DFT results

formula, space group, system, theory, remark, result, lab value
BiLiMg, P4/nmm, -, PET-OMat-S (machine-learned potential), -, G_Hill 15.95 GPa; Hill-averaged Young's modulus 41.69 GPa; elastic tensor component C11 60.26 GPa; elastic tensor component C12 29.71 GPa; elastic tensor component C13 21.41 GPa; elastic tensor component C33 58.66 GPa, -
ZnGePAs, R3m, -, PET-OMat-S (machine-learned potential), -, G_Hill 23.07 GPa; Hill-averaged Young's modulus 61.26 GPa; elastic tensor component C11 91.15 GPa; elastic tensor component C12 57.59 GPa; elastic tensor component C13 31.42 GPa; elastic tensor component C33 111.1 GPa, -
rock-salt thallium iodide, -, -, PBEsol, -, G_Hill 7.40 GPa; Hill-averaged Young's modulus 19.55 GPa; elastic tensor component C11 47.42 GPa; elastic tensor component C12 3.68 GPa; elastic tensor component C44 2.83 GPa, -
NaCsClI, R3m, -, PET-OMAD-S (machine-learned potential), -, G_Hill 4.71 GPa; Hill-averaged Young's modulus 12.72 GPa; elastic tensor component C11 16.48 GPa; elastic tensor component C12 11.47 GPa; elastic tensor component C13 12.40 GPa; elastic tensor component C33 24.57 GPa, -
Zn5S4Se, R3m, -, PET-OMat-S (machine-learned potential), -, G_Hill 32.50 GPa; Hill-averaged Young's modulus 83.85 GPa; elastic tensor component C11 113.0 GPa; elastic tensor component C12 48.35 GPa; elastic tensor component C13 36.95 GPa; elastic tensor component C33 128.8 GPa, -
Ti2PbSrO6, Pmm2, -, PBEsol, -, "G_Hill 74.34 GPa; Hill-averaged Young's modulus 186.6 GPa; Poisson's ratio (Hill) 0.255; v_L (polycrystal) 5.823 km/s; speed of sound (shear waves, polycrystal) 3.340 km/s", -
VCdO2Se, P4/mmm, -, PET-OMat-S (machine-learned potential), -, G_Hill 48.30 GPa; Hill-averaged Young's modulus 124.7 GPa; elastic tensor component C11 291.5 GPa; elastic tensor component C12 131.9 GPa; elastic tensor component C13 20.88 GPa; elastic tensor component C33 111.6 GPa, -
InScN2, P3m1, -, MACE-MPA-0 (machine-learned potential), -, G_Hill 44.62 GPa; Hill-averaged Young's modulus 118.0 GPa; elastic tensor component C11 187.0 GPa; elastic tensor component C12 96.30 GPa; elastic tensor component C13 73.36 GPa; elastic tensor component C33 146.9 GPa, -
AlYSc2O6, R3, -, MACE-MPA-0 (machine-learned potential), -, G_Hill 81.85 GPa; Hill-averaged Young's modulus 209.3 GPa; elastic tensor component C11 308.9 GPa; elastic tensor component C12 137.5 GPa; elastic tensor component C13 92.72 GPa; elastic tensor component C33 201.3 GPa, -
wurtzite cadmium selenide, -, -, PET-OMat-S (machine-learned potential), -, G_Hill 15.83 GPa; Hill-averaged Young's modulus 42.53 GPa; elastic tensor component C11 67.70 GPa; elastic tensor component C12 37.61 GPa; elastic tensor component C13 30.32 GPa; elastic tensor component C33 74.53 GPa, "shear modulus = 15.3 GPa, Young's modulus = 50 GPa, C11 = 74 GPa (single crystal, 298 K), C12 = 46.1 GPa, C13 = 39.3 GPa (at room temperature, on a single crystal), C33 = 81.7 GPa (hexagonal, 298 K, ultrasound)"
α-germanium, -, -, PBEsol, -, G_Hill 48.09 GPa; Hill-averaged Young's modulus 116.7 GPa; elastic tensor component C11 115.2 GPa; elastic tensor component C12 44.26 GPa; elastic tensor component C44 58.97 GPa; Poisson's ratio (Hill) 0.213, "shear modulus = 56.4 GPa (isotropic-solid value), Young's modulus = 132 GPa, C11 = 128.9 GPa (cubic, single crystal), C12 = 48.3 GPa (single crystal, 298 K), C44 = 67.3 GPa (single crystal, 298 K), Poisson's ratio = 0.278 (cubic)"
Cu2InAl, P2/m, -, SevenNet-l3i5 (machine-learned potential), doubtful: it relaxed to a cell whose proportions differ from the given one's by over 8%, "G_Hill 22.85 GPa; Hill-averaged Young's modulus 63.23 GPa; Poisson's ratio (Hill) 0.384; v_L (polycrystal) 4.122 km/s; speed of sound (shear waves, polycrystal) 1.791 km/s; Debye temperature from elastic constants 240.7 K", -
In2AlAs3, P3m1, on the lattice of In2AlSb3, PBEsol, doubtful, G_Hill 21.01 GPa; Hill-averaged Young's modulus 45.22 GPa; elastic tensor component C11 45.53 GPa; elastic tensor component C12 7.12 GPa; elastic tensor component C13 -0.10 GPa; elastic tensor component C33 55.11 GPa, -
cubic perovskite KPbBr3, Pm-3m, -, MACE-MPA-0 (machine-learned potential), -, G_Hill 6.76 GPa; Hill-averaged Young's modulus 18.20 GPa; elastic tensor component C11 42.82 GPa; elastic tensor component C12 8.22 GPa; elastic tensor component C44 3.16 GPa; Poisson's ratio (Hill) 0.346, -
open-framework silicon (Si24), Cmcm, -, SCC-DFTB (tight binding), -, G_Hill 49.57 GPa; Hill-averaged Young's modulus 124.5 GPa; relative total energy (C2/m phase taken as zero) 31.23 meV atom⁻¹; Poisson's ratio (Hill) 0.256; Vickers hardness (empirical model) 7.485 GPa, "Si (Fd-3m): shear modulus = 65 GPa, Young's modulus = 179 GPa, Poisson's ratio = 0.279, microindentation hardness = 11.27 GPa"
ZnSe, P63mc, on the lattice of ZnS, PET-MAD-S 1.6 (machine-learned potential), -, G_Hill 25.31 GPa; Hill-averaged Young's modulus 70.89 GPa; elastic tensor component C11 152.7 GPa; elastic tensor component C12 103.9 GPa; elastic tensor component C13 94.26 GPa; elastic tensor component C33 182.8 GPa, "unstrained ZnSe (F-43m): shear modulus = 29.1 GPa, Young's modulus = 70.3 GPa (polycrystal, CVD)"
Co4GeSn, P-6m2, -, MACE-MPA-0 (machine-learned potential), -, G_Hill 40.15 GPa; Hill-averaged Young's modulus 112.2 GPa; elastic tensor component C11 273.5 GPa; elastic tensor component C12 196.2 GPa; elastic tensor component C13 97.96 GPa; elastic tensor component C33 315.4 GPa, -
Co2PtNi5, P4/mmm, -, SevenNet-l3i5 (machine-learned potential), -, G_Hill 96.23 GPa; Hill-averaged Young's modulus 255.3 GPa; elastic tensor component C11 386.0 GPa; elastic tensor component C12 131.7 GPa; elastic tensor component C13 210.5 GPa; elastic tensor component C33 332.9 GPa, -
ZnLa2SiO6, P4/mmm, -, MACE-MPA-0+D3(BJ) (machine-learned potential), -, G_Hill 93.35 GPa; Hill-averaged Young's modulus 239.7 GPa; elastic tensor component C11 308.9 GPa; elastic tensor component C12 127.3 GPa; elastic tensor component C13 118.0 GPa; elastic tensor component C33 318.4 GPa, -
ZrAl2BaO6, P4/mmm, -, MACE-MPA-0 (machine-learned potential), -, G_Hill 109.6 GPa; Hill-averaged Young's modulus 272.2 GPa; elastic tensor component C11 286.4 GPa; elastic tensor component C12 153.7 GPa; elastic tensor component C13 100.5 GPa; elastic tensor component C33 298.6 GPa, -
VSiC2, P3m1, -, PET-OMat-S (machine-learned potential), -, G_Hill 74.42 GPa; Hill-averaged Young's modulus 198.2 GPa; elastic tensor component C11 344.4 GPa; elastic tensor component C12 115.9 GPa; elastic tensor component C13 120.1 GPa; elastic tensor component C33 361.1 GPa, -
Zn3PtSiS2, R-3m, -, PET-OMat-S (machine-learned potential), -, G_Hill 11.41 GPa; Hill-averaged Young's modulus 31.96 GPa; elastic tensor component C11 54.80 GPa; elastic tensor component C12 36.15 GPa; elastic tensor component C13 53.66 GPa; elastic tensor component C33 163.1 GPa, -
ZnCd3S4, P-43m, -, LDA, -, G_Hill 21.10 GPa; Hill-averaged Young's modulus 57.73 GPa; elastic tensor component C11 89.26 GPa; elastic tensor component C12 64.59 GPa; elastic tensor component C44 30.24 GPa, -
SnGe11, P3m1, -, PBEsol, -, G_Hill 40.74 GPa; Hill-averaged Young's modulus 100.8 GPa; elastic tensor component C11 121.4 GPa; elastic tensor component C12 41.04 GPa; elastic tensor component C13 26.34 GPa; elastic tensor component C33 147.0 GPa, -
Ni3Pt2RuSi3, Amm2, -, SevenNet-l3i5 (machine-learned potential), -, G_Hill 55.31 GPa; Hill-averaged Young's modulus 153.6 GPa, -
Al5InP6, Cm, -, PET-OMAD-S (machine-learned potential), -, G_Hill 38.94 GPa; Hill-averaged Young's modulus 100.4 GPa, -
silver, Fm-3m, -, CHGNet 0.3.0 (machine-learned potential), -, G_Hill 16.84 GPa; Hill-averaged Young's modulus 46.95 GPa; elastic tensor component C11 87.54 GPa; elastic tensor component C12 66.95 GPa; elastic tensor component C44 23.42 GPa; Poisson's ratio (Hill) 0.394, "shear modulus = 28 GPa (approximate), Young's modulus = 75 GPa (fcc), C11 = 119 GPa (single crystal), C12 = 93.4 GPa (single crystal, 293 K), C44 = 46 GPa (cubic, single crystal, 298 K), Poisson's ratio = 0.37 (polycrystal, 295 K)"
Sc2YN3, C2/m, -, PET-OMat-S (machine-learned potential), -, G_Hill 133.8 GPa; Hill-averaged Young's modulus 319.7 GPa; highest zone-center phonon frequency of the computed cell 596.3 1/cm; ΔE relative to the Immm configuration -4.370 meV atom⁻¹, -
SbBiSe2Te, R3m, -, PBE+D3(BJ), -, G_Hill 25.14 GPa; Hill-averaged Young's modulus 62.34 GPa; elastic tensor component C11 86.32 GPa; elastic tensor component C12 22.06 GPa; elastic tensor component C13 26.31 GPa; elastic tensor component C33 48.46 GPa, -
Ba2SrF6, P-3m1, -, PBEsol, -, G_Hill 27.21 GPa; Hill-averaged Young's modulus 71.57 GPa; elastic tensor component C11 98.71 GPa; elastic tensor component C12 47.24 GPa; elastic tensor component C13 46.55 GPa, -
Ba10As5ClBr4, R-3m, -, PET-OMat-S (machine-learned potential), -, G_Hill 13.57 GPa; Hill-averaged Young's modulus 33.98 GPa; elastic tensor component C11 46.18 GPa; elastic tensor component C12 14.24 GPa; elastic tensor component C13 14.05 GPa; elastic tensor component C33 31.82 GPa, -
B11 AgZr, -, -, EAM (force field), doubtful: it relaxed to a cell whose proportions differ from the given one's by over 8%, G_Hill 24.90 GPa; Hill-averaged Young's modulus 69.44 GPa; elastic tensor component C11 117.9 GPa; elastic tensor component C12 105.2 GPa; elastic tensor component C13 107.0 GPa; elastic tensor component C33 114.9 GPa, -